Simulation summary

When RuCuAl<sub>4</sub> (space group I422) is calculated with DFT (PBE), the lattice constant a is 5.999 Å, the lattice constant c is 5.171 Å, the density is 4.863 g/cm³, the mean distance to the nearest neighbour is 2.569 Å, the shortest distance from Cu to its first shell of neighbours is 2.569 Å and the longest distance from Cu to its first shell of neighbours is 2.586 Å.
In the lab, Sr4Bi2O (I4/mmm) shows a = 4.995 Å (single crystal, 298 K, single-crystal X-ray diffraction). When Sr4Bi2O (space group I4/mmm) is calculated with r2SCAN meta-GGA, the lattice constant a is 5.030 Å, the lattice constant c is 17.55 Å, the density is 5.866 g/cm³ and the mean distance to the nearest neighbour is 2.889 Å.
Experimentally, SiO2 (hexagonal) has a density of 2650 kg/m³ (298 K). When SiO<sub>2</sub> (space group C2) is calculated with DFT (PBE), the lattice constant a is 7.664 Å, the lattice constant b is 12.06 Å, the lattice constant c is 4.963 Å, the density is 1.900 g/cm³, the mean distance to the nearest neighbour is 1.627 Å and the β of the conventional cell is 113.7 °.
We ran DFT (PBEsol) on ScIn<sub>3</sub>B<sub>3</sub> (space group R3m) and found that its lattice constant a is 8.631 Å, its lattice constant c is 6.609 Å, its density is 4.929 g/cm³, its mean distance to the nearest neighbour is 2.018 Å, its shortest distance from In to its first shell of neighbours is 2.228 Å and its longest distance from In to its first shell of neighbours is 2.441 Å.
We ran PBE+U on La<sub>3</sub>Al<sub>5</sub>MnO<sub>14</sub> (space group P321) and found that its lattice constant a is 8.158 Å and its lattice constant c is 5.015 Å.
When ordered Ca<sub>0.5</sub>Sr<sub>0.5</sub>ZrO<sub>3</sub> (space group P4/mmm) is calculated with DFT (PBEsol), the lattice constant a is 4.117 Å, the lattice constant c is 8.233 Å, the density is 4.832 g/cm³ and the mean distance to the nearest neighbour is 2.224 Å.
When ordered YSc<sub>0.5</sub>In<sub>0.5</sub>N<sub>2</sub> (space group I-4m2) is calculated with r2SCAN meta-GGA, the lattice constant a is 4.775 Å, the lattice constant c is 9.427 Å, the density is 6.081 g/cm³ and the mean distance to the nearest neighbour is 2.326 Å.
When ScFe<sub>6</sub>Al<sub>6</sub> (space group Immm) is calculated with DFT (PBE), the lattice constant a is 4.953 Å, the lattice constant b is 8.412 Å and the lattice constant c is 8.549 Å.